r2SCAN meta-GGA gives a neutral Sn interstitial in CuSnSb [P3m1] (27-atom cell) a maximum host-atom displacement of 2.064 Å.
mBEEF predicts that monoclinic Pt2S2SeTe [P2/m, #10] has a DOS within ~0.4 eV of E_F of 0.174 states/eV per atom.
r2SCAN meta-GGA gives a K atom occupying a Ca lattice site in calcium metagermanate perovskite [Pnma, #62] (25% K doping) (remark: doubtful: the moment doesn't fit the electron count, so bands are partly filled on this k-mesh) a net μ_spin per cell of 0.729 Bohr magnetons and a largest single-site spin moment (m_max) of 0.112 Bohr magnetons.
When MoTe2 (P63/mmc) is measured, the band gap is 0.88 eV (2H, 300 K, infrared measurement at ambient conditions). DFT-LDA predicts that 2H-molybdenum ditelluride has a calculated largest energy gap near the Fermi level of 0.729 eV and a calculated HOMO-LUMO gap of 0.729 eV.
HSE06 hybrid DFT gives orthorhombic ordered Al0.25In0.75O [Amm2, #38] (remark: doubtful) a directionally averaged hole effective mass (harmonic mean) of 0.859 mₑ.
Experiment gives SnS2 (2H polytype, hexagonal layered, P-3m1) a band gap of 2.25 eV (single crystal, 300 K, FTIR optical absorption). LDA+U gives rhombohedral tin disulfide [R-3m, #166] a calculated largest energy gap near the Fermi level of 1.259 eV and a calculated HOMO-LUMO gap of 1.259 eV.
HSE06 hybrid DFT predicts that neutral H in an interstitial position in triclinic CdSnSe2 [P-1, #2] (simulation box of 24 atoms) has a calculated HOMO-LUMO gap of 0.000 eV.
DFT (PBEsol) predicts that the (101) surface of Fe2IrAl3 [P4/mmm] (11.0 Å film) has a work function φ of 4.1 eV.